A (101)-oriented surface of Ta₄GaB (P4/mcc, No. 124) (slab thickness = 9.6 Å) was studied in DFT-PBEsol, where its surface energy γ equals 3.13 J/m2.
Ni2Si (I4/mmm) was studied in mBEEF, where its V/N equals 12.0 Å3/atom. Experiment gives Ni2Si (P63/mmc) a volume of 10.22 Å³/atom (diffraction).
Pb₂HgS₃ (C2/m, No. 12) was studied in DFT (LDA) (remark: doubtful), where its orientationally averaged effective hole mass (harmonic average) equals 0.392 m_0.
Fe5CoPd3Pt (Pmm2) was studied in DFT-PBEsol, where its formation energy from the elements equals -0.03 eV per atom.
Within DFT-HSE06, the (100) surface of BeZnGe2As4 (I-4) (11.0 Å film) is found to have a CBM depth below vacuum of 4.15 eV.
A (001) thin film of AgNiO₂ (about 7 Å thick, orientation given in the ordered crystal's axes, with sodium in place of the outermost silver) was studied in DFT-HSE06 (remark: doubtful: the run may have ended in a false, metastable or unconverged electronic or spin state), where its largest on-site spin moment equals 0.378 μ_B.
A (100)-oriented surface of Au₂Al (Pnma, No. 62) (slab thickness = 6.8 Å) was studied in DFT-HSE06, where its density of states within about 0.2 eV of the Fermi energy equals 0.346 states/eV per atom.
The (110) surface of Co5GaAl4 (P4/mmm) (6.0 Å film) was studied in DFT-HSE06 (remark: doubtful: it includes the strain energy of another functional's geometry), where its surface energy γ equals 2.40 J/m2.
A neutral Ge vacancy in SrGeN2 (I-42d) (32-atom cell, from the pure elements) was studied in DFT-PBEsol, where its energy of formation equals 8.33 eV.
A (311)-oriented surface of BaB₆ (Pm3̄m, No. 221) (slab thickness = 5.1 Å) was studied in r2SCAN+rVV10+SOC (remark: doubtful: it includes the strain energy of another functional's geometry), where its surface energy γ equals 2.34 J/m2.
A Nb substitutional on Zr (Nb(Zr)) in Zr₂V₃W (R3̄m, No. 166) (25% Nb doping) was studied in DFT-PBEsol, where its density of states within about 0.4 eV of the Fermi energy equals 1.281 states/eV per atom.
Within DFT (LDA), the (11-20) surface of SrNiGe2 (R-3m) (4.0 Å film) is found to have a density of states within about 0.2 eV of the Fermi energy of 0.765 states/eV per atom.